Computed values

Compound & Space group & System & Theory & Result & expt. \\
\hline
Y6ScInN8 & #10 & - & GGA-PBE & theoretical direct band gap 0.479 eV & - \\
NaMnGeO4 & Cmcm & - & PBE+U & maximum atom-resolved spin moment 3.900 μB & - \\
MgCdSe2 & #160 & (10-10) biaxial strain, ε = +1% & GGA-PBEsol & theoretical E_gap 1.31 eV & - \\
KNbO3 (potassium niobate) & #38 & - & GGA-PBEsol & ΔE_f -2.65 eV per atom & formation enthalpy = -1336 kJ/mol (orthorhombic perovskite, powder, 298 K, oxide melt solution calorimetry with thermochemical cycle) \\
Fe3SeTe2 & #99 & - & PBE+D3(BJ) & V/N 19.3 Å^3/atom & - \\
InGaN2 & #8 & - & MACE-MPA-0 (machine-learned potential) & V/N 13.8 Å^3/atom & - \\
ZrNbNi2 & #6 & - & BLYP & ΔE_f -0.32 eV per atom & - \\
ZrSi5N8 & Pm & - & GLLB-SC & hole conductivity effective mass (directional harmonic mean) 1.439 m0 & - \\
beta-MnO2 & P42/mnm & -1.2% biaxial strain in the (001) plane & MACE-MPA-0 (machine-learned potential) & V/N 9.6 Å^3/atom & unstrained MnO2 (P42/mnm): volume = 9.25 Å³/atom (diffraction) \\
WTe3O12 & Pmm2 & - & rVV10 & density ρ 6.369 g cm⁻³; average nearest-neighbour interatomic distance 1.897 Å; a 3.803 Å; lattice parameter b 3.863 Å; lattice parameter c 13.46 Å; ⟨d⟩ from the Te site to its 5 NNs 1.973 Å & - \\
VSn3S4Se4 & #164 & -3% strain applied along the [1-100] axis & DFT-LDA & average DOS within approximately ±0.4 eV of the Fermi level 0.268 states/eV per atom; spin polarization P close to the Fermi level 57.31 %; maximum atom-resolved spin moment 1.336 μB & - \\
ReAg & #221 & - & r2SCAN meta-GGA & V/N 15.5 Å^3/atom & - \\